Calculated properties

r2SCAN predicts that LuAuSnS3 (Cmcm, #63) has a formation energy of -1.15 eV per atom. r2SCAN gives FePd4Ni4 (I4/mmm, #139) (+1.5% biaxial strain in the (110) plane) a magnetic moment of 0.84 μB per atom. r2SCAN predicts that Co4Ni5In (P4/mmm) has a transverse speed of sound in a polycrystal of 2.853 km/s and an elastic Debye temperature of 419.2 K. r2SCAN+D3(BJ)-ATM predicts that C3H5N9 (P-1, #2) (at 3 GPa) has a volume of 8.4 Å³ per atom. Experiment gives C3H5N9 (P-1) at ambient pressure a volume of 9.92 Å³/atom (150 K, diffraction). TASK gives ordered In0.1Ga0.1Al0.8As0.4P0.6 (Pm, #6) (remark: doubtful) an electron effective mass of 0.33 electron masses. PET-OMat-S (machine-learned potential) predicts that MgW5Se8 (F-43m, #216) has a longitudinal speed of sound in a polycrystal of 4.007 km/s, a transverse speed of sound in a polycrystal of 1.575 km/s and an elastic Debye temperature of 190.2 K. PBEsol predicts that Ti2Pt3Ni3 (Pmmm, #47) (+1% uniaxial strain along [010]) has an energy relative to the unstrained cell of 0.938 meV/atom and a uniaxial stress, positive in tension of 2.519 GPa. SOGGA gives Fe5PtPd3Ni (P4mm, #99) a density of states within about 0.2 eV of the Fermi level of 0.698 states/eV per atom, a spin polarisation near the Fermi level of -54.29 % and a largest spin moment on one atom of 2.884 μB. WC predicts that zinc hexafluorotitanate (Fm-3m, #225) (at 8 GPa) has a computed smallest direct gap of 4.364 eV. MS1 predicts that ZrPt2Si2 (I4/mmm) (on the lattice of ZrNi2Si2) has a density of states within about 0.2 eV of the Fermi level of 0.537 states/eV per atom. HSE06 predicts that Cu2Se3 (Cmcm, #63) (remark: doubtful: it includes the strain energy of another functional's geometry) has a formation energy of 0.00 eV per atom. SevenNet-0 (machine-learned potential) gives CsGeF3 (R3c, #161) a bulk modulus of 12 GPa. LAK gives PbCuF4 (C2/m, #12) (remark: doubtful: it includes the strain energy of another functional's geometry) a formation energy of -2.45 eV per atom. r2SCAN+rVV10 predicts that NiOF3 (C2/m, #12) has a lattice constant a of 11.77 Å, a lattice constant b of 3.000 Å, a lattice constant c of 7.093 Å, a density of 3.610 g/cm³, a mean distance to the nearest neighbour of 1.722 Å and a β of the conventional cell of 104.7 °. r2SCAN gives BaMgCu (P4/nmm) (-1% biaxial strain in the (001) plane) a strain normal to the (001) plane of 1.327 %. PET-OMat-S (machine-learned potential) gives Sc5RuAg4 (P4/mmm, #123) a volume of 19.5 Å³ per atom. r2SCAN predicts that BaPbMnO4 (I4mm, #107) has a largest spin moment on one atom of 2.731 μB. r2SCAN gives Cu7Ag (Fm-3m, #225) a formation energy of 0.07 eV per atom. r2SCAN+D3(BJ) predicts that NaIrS2 (P-3m1, #164) has an electron effective mass of 0.41 electron masses. revTPSS predicts that Au2SnSb (P4/mmm) (+1.6% uniaxial strain along [110], other dimensions held) has a density of states within about 0.2 eV of the Fermi level of 0.449 states/eV per atom, a mean Fermi velocity of 11.27 10⁵ m/s, an energy relative to the unstrained cell of 3.081 meV/atom and a uniaxial stress, positive in tension of 2.927 GPa. PBEsol gives Pd3Au2Ga2 (C2/m, #12) (-2% uniaxial strain along [001]) (remark: doubtful: the cells may differ in a second way, such as a distortion that only some of them made, so their differences needn't come from the stated change) a volume of 15.6 Å³ per atom. HSE06 predicts that Sr2Pd4As3 (I-4m2) (at 6 GPa) has a density of states within about 0.2 eV of the Fermi level of 0.249 states/eV per atom. rVV10 gives TaSe5 (Cmcm, #63) (at 4.5 GPa) a volume of 22.4 Å³ per atom. r2SCAN predicts that ZrFeSi (P4/nmm, #129) (on the lattice of LuFeSi) has a computed band gap of 0.00 eV.